MACE-MPA-0 (machine-learned potential) run on tetragonal InGaSeTe (P4_2/mcm) finished: average volume per atom = 30 Å^3/atom
PET-MAD-S 1.6 (machine-learned potential) run on tetragonal K3ZnH5 (I4/mcm), (001) in-plane biaxial strain of -0.75% finished: average volume per atom = 17 Å^3/atom [expt.: unstrained K3ZnH5 (I4/mcm): volume 17.83 Å³/atom (diffraction)]
MACE-MPA-0+D3(BJ) (machine-learned potential) run on monoclinic MgCdZnO3 (Cm), under uniaxial strain of +1% in the [001] direction finished: average volume per atom = 13 Å^3/atom
PBE+U run on orthorhombic Mn2BiVO6 (Cmcm) finished: average volume per atom = 15 Å^3/atom
PBEsol run on orthorhombic InGaAl4As6 (C222), (001) in-plane biaxial strain of +2.4% finished: average volume per atom = 24 Å^3/atom
PBE+D3(BJ) run on trigonal V3S4Se2 (P-3m1), under uniaxial strain of +1% in the [11-20] direction finished: average volume per atom = 17 Å^3/atom
PBE+D3 run on monoclinic Bi3Sb (Pm), under uniaxial strain of +1.5% in the [001] direction finished: average volume per atom = 35 Å^3/atom
r2SCAN run on trigonal TiTa (P3m1) finished: average volume per atom = 18 Å^3/atom